Computed values

| Formula | Space group | System | Method | Remark | Result | expt. |
|---|---|---|---|---|---|---|
| AlInAsSb | No. 123 | - | PET-MAD-S 1.6 (machine-learned potential) | - | mean atomic volume 23.4 Å3/atom | - |
| NbTe | No. 194 | -1% biaxial strain parallel to (11-20) | DFT-PBEsol | - | mean atomic volume 22.5 Å3/atom | - |
| PtCo4Rh3 | No. 25 | - | SevenNet-0 (machine-learned potential) | - | lowest optical-branch frequency at the BZ center (negative for an imaginary mode) 51.26 cm-1 | - |
| Hg2Pb2SeTe3 | No. 8 | - | sX-LDA | - | calculated bandgap energy 0.39 eV | - |
| Hg3Cd3TeS3Se2 | No. 8 | - | r2SCAN+D3(BJ) | doubtful: it includes the strain energy of another functional's geometry | formation energy from the elements -0.49 eV atom⁻¹ | - |
| Rh3Pu | No. 221 | - | DFT-PBEsol | - | mean atomic volume 15.2 Å3/atom | volume = 16.51 Å³/atom (diffraction) |
| Ga2Li2O3Te | No. 5 | - | RS-DDH | - | calculated bandgap energy 3.56 eV | - |
| La4Pd3Rh | Cm | Cc order | DFT-PBEsol | - | density of electronic states g(E) within roughly 0.4 eV on either side of the Fermi level 0.695 states/eV per atom; ΔE vs. Cm order -2.927 meV/atom | - |
| Hf3B2 | No. 127 | - | PET-OMat-S (machine-learned potential) | - | formation energy from the elements -0.44 eV atom⁻¹ | - |
| Hf3NbFe4 | P4/mmm | - | PBEsol+DMFT | - | largest local d moment surviving at long times in the paramagnet 0.512 μ_B; instantaneous d-shell moment (maximum over sites) 1.755 μ_B; mass enhancement factor 1.639 | - |
| Ti8W | No. 139 | - | PET-OMat-S (machine-learned potential) | - | mean atomic volume 17.1 Å3/atom | - |
| CoIrMnGe | No. 216 | - | PBEsol+SOC | - | net magnetic moment μ 1.24 μB per atom | - |
| CBr4N2S3 | No. 33 | at 2 GPa | rVV10 | - | mean atomic volume 21.5 Å3/atom | - |
| CuLiPb2S2F2 | No. 115 | -2.4% biaxial strain parallel to (001) | DFT-PBEsol | doubtful | electron effective mass 0.32 mₑ | - |
| InGeSb | No. 186 | - | DFT (LDA) | doubtful: it includes the strain energy of another functional's geometry | formation energy from the elements 0.07 eV atom⁻¹ | - |
| MoBaS4 | No. 88 | +0.8% biaxial strain parallel to (001) | DFT-PBEsol | - | strain energy 0.407 meV/atom; avg. in-plane stress (+ = tension) 0.373 GPa | - |
| CuGa2SbS2 | I-4m2 | on the lattice of CuGa2AsS2 | DFT-r2SCAN | - | average nearest-neighbour interatomic distance 2.312 Å; average nearest-neighbor distance at the 4-coordinate Sb site 2.507 Å | - |
| VAg3Te4 | No. 215 | - | DFT-PBEsol | - | elastic stiffness constant C44 6.68 GPa; Poisson's ratio from the Hill-averaged bulk and shear moduli 0.324; polycrystalline longitudinal sound velocity 2.356 km s⁻¹; aggregate shear-wave velocity V_S 1.204 km s⁻¹; Debye characteristic temperature from elastic data 128.0 K | - |
| InIr2U2 | No. 127 | - | DFT-r2SCAN | doubtful | mean atomic volume 21.2 Å3/atom | - |
| Si5C2Sn3 | No. 8 | - | DFT-PBEsol | - | density of electronic states g(E) within roughly 0.2 eV on either side of the Fermi level 0.187 states/eV per atom | - |
| Sn2InAg4Sb | No. 139 | - | DFT-HSE06 | - | formation energy from the elements 0.22 eV atom⁻¹ | - |
| LaO2 | Fm-3m | - | RPA@r2SCAN | - | formation energy from the elements -2.76 eV atom⁻¹ | - |
| CdAg3 | Pm-3m | - | DFT-r2SCAN | - | density of electronic states g(E) within roughly 0.2 eV on either side of the Fermi level 0.261 states/eV per atom; ⟨v_F⟩ 13.35 10⁵ m/s | - |
| FeRbF6 | No. 166 | - | DFT-r2SCAN | - | net magnetic moment μ 0.38 μB per atom | - |
| ScSiSe3 | P-31m | on the lattice of ScSiTe3 | HSE06+D3 | - | calculated direct gap E_g,dir 2.245 eV; VRH shear modulus G 9.27 GPa; E_Hill 19.89 GPa; elastic stiffness constant C11 63.66 GPa; elastic stiffness constant C12 9.07 GPa; elastic stiffness constant C13 -3.82 GPa | - |
| GaRhV6 | No. 200 | - | DFT-r2SCAN | - | a 4.752 Å; density 7.403 g/cc; average nearest-neighbour interatomic distance 2.427 Å; d_min(Ga–first shell) 2.662 Å; largest Ga–ligand distance in the first coordination shell 2.662 Å | - |
| YFe2C2 | I4/mmm | - | optPBE-vdW | - | mean atomic volume 11.4 Å3/atom | - |
| Hg3BeTe3S | No. 160 | - | HISS+SOC | - | calculated direct gap E_g,dir 1.040 eV | - |
| urea (CH4N2O) | P-421m | at 6 GPa | r2SCAN+D3(BJ) | - | directionally averaged hole effective mass (harmonic mean) 4.126 mₑ | - |
| antifluorite Be2C | - | - | DFT-HSE06 | - | calculated direct gap E_g,dir 5.166 eV | - |
| NbCs3O2S2 | No. 44 | lattice fixed to that of Cs3VO2S2 | DFT-PBEsol | - | electron effective mass 0.60 mₑ | - |
| Ni2SrGe2 | No. 139 | - | DFT-r2SCAN | - | formation energy from the elements -0.53 eV atom⁻¹ | - |